Computed values

compound & symmetry & system & functional & remark & volume per atom [Å³ per atom] & experimental value \\
\hline
MoHfN$_{2}$ & P-3m1 & - & PET-MAD-S 1.6 (machine-learned potential) & - & 11.1 & - \\
V$_{2}$N & P4$_{2}$/mnm & - & MACE-MPA-0 (machine-learned potential) & - & 10.8 & - \\
NiPtSi$_{2}$ & Pmn2$_{1}$ & - & PET-OMat-S (machine-learned potential) & - & 13.8 & - \\
TiHfSr$_{2}$O$_{6}$ & Pmm2 & - & MACE-MPA-0 (machine-learned potential) & - & 13.4 & - \\
Ta2VCN2 & Amm2 & - & PBE & - & 11.2 & - \\
NbWS$_{4}$ & C2/m & external pressure of 3 GPa & PBE+D3(BJ) & - & 17.2 & - \\
GaIn$_{3}$Se$_{2}$S$_{2}$ & P3m1 & (0001) plane strained biaxially by -1% & r2SCAN+rVV10 & - & 26.4 & - \\
K₃RbSeS₄ & R3m, no. 160 & - & vdW-DF-cx & - & 31.3 & - \\
Ga$_{2}$AlInO$_{6}$ & Cm & +3.6% uniaxial deformation along [100] & PBEsol & - & 10.8 & - \\
Si$_{5}$C$_{7}$ & Amm2 & external pressure of 1.5 GPa & r2SCAN+rVV10 & - & 12.7 & - \\
α-NiS & P6$_{3}$/mmc & - & MACE-MPA-0 (machine-learned potential) & - & 13.5 & volume = 13.71 Å³/atom (300 K, diffraction) \\
Sr2PdO3 & Immm & -0.75% biaxial strain in the (100) plane & MACE-MPA-0 (machine-learned potential) & - & 15.5 & unstrained Sr2PdO3 (Immm): volume = 15.10 Å³/atom (diffraction) \\
BiLaPb$_{2}$O$_{6}$ & P4/mmm & - & SevenNet-0 (machine-learned potential) & - & 17.7 & - \\
GaPt$_{6}$As & P4/mmm & - & PBE & - & 15.7 & - \\
WNbCN & P3m1 & (0001) plane strained biaxially by +0.75% & PBEsol & - & 10.7 & - \\
MoSSe & P-3m1 & P-3m1 atomic arrangement with 10% mixed pairs & GFN1-xTB (tight binding) & doubtful: it relaxed to a cell whose proportions differ from the given one's by over 8% & 19.1 & - \\
SnSi$_{7}$ & Amm2 & (001) plane strained biaxially by -1% & r2SCAN & - & 21.5 & - \\
CdZnSeS & Pmm2 & - & LDA+U & - & 22.7 & - \\
GaAl & R-3m & - & PBE & - & 17.4 & - \\
Sr$_{3}$PSb & Pmm2 & - & PET-OMAD-S (machine-learned potential) & - & 39.7 & - \\
Sn6SSe3Te2 & C2/m & - & PET-MAD-S 1.6 (machine-learned potential) & - & 28.7 & - \\
PaYO$_{4}$ & I4$_{1}$/amd & (001) plane strained biaxially by +4.5% & r2SCAN+D3(BJ) & - & 13.7 & - \\
ZnMg$_{5}$O$_{6}$ & P2/m & -3.6% uniaxial deformation along [001] & PBE+D3 & - & 9.5 & - \\
AlBiO$_{3}$ & R3m & - & PBEsol & - & 11.2 & - \\